With DFT-r2SCAN, we obtain for the (110) face of MnP-type IrSi in Pnma (5.6 Å thick layer) an E_vac − EF of 4.88 eV. In experiments on IrSi (Pnma), the work function is 5.08 eV (photoemission in UHV).